Computed values

Formula, Symmetry, System, Theory, Remark, Result, lab value
BaAg₂Te₂, Pnma, (0 1 0) surface plane, r²SCAN+rVV10, -, surface formation energy 0.60 J/m², -
Ca2LaGa4, Immm, (001) surface, RPBE, "on (001), N next to Ca, H to Ga", RPBE energy of NH₃ fragments coadsorbed on neighboring sites -0.57 eV, -
WCoB, Pnma, -, r2SCAN, -, elastic shear modulus 215 GPa; Young's modulus E 536 GPa, -
FeGa, P4/mmm, -, r2SCAN, -, site magnetic moment (max.) 2.61 Bohr magnetons; net magnetization 0.00 T; Fermi-level spin polarization magnitude 0.00 %; magnetic energy difference ΔE = E_other − EFM (lowest-energy other order) -134 meV per magnetic atom, -
ZnGaSnSb₃, Imm2, (0 0 1) surface plane, r²SCAN+rVV10, -, surface formation energy 0.63 J/m², -
LaCdPO, R3̄m, -, "the study of doping limits (r²SCAN, against HSE06's band edges)", -, n-type dopability limit below the conduction-band minimum (CBM) 0.62 eV; p-type doping limit above the VBM -0.14 eV, -
delta-gallium selenide, -, -, r²SCAN+rVV10, -, formation enthalpy -0.68 eV/atom, GaSe (phase not stated): formation enthalpy = -161.2 kJ/mol
AgCu₂SbTe₄, I4̄2m, (1 1 2) surface plane, r2SCAN, -, H adsorption energy (r2SCAN) -0.36 eV; Cl adsorption energy (r2SCAN) -0.33 eV; E_ads(H) − E_ads(Cl) (r2SCAN) -0.03 eV, -
MnSc₇V₈O₃₂, P1, -, HSE06, -, calculated bandgap 2.71 eV, -
Zr₄PtGa, I422, (0 0 1) surface plane, r2SCAN, -, work function Φ 4.16 eV, -
Zr₃S, Cmcm, -, r2SCAN, -, average volume per atom 19.6 Å3/atom, -
post-perovskite sodium magnesium fluoride, -, -, r²SCAN+rVV10, -, average volume per atom 10.8 Å3/atom, "NaMgF3 (Pnma): volume = 11.23 Å³/atom (225 K, diffraction)"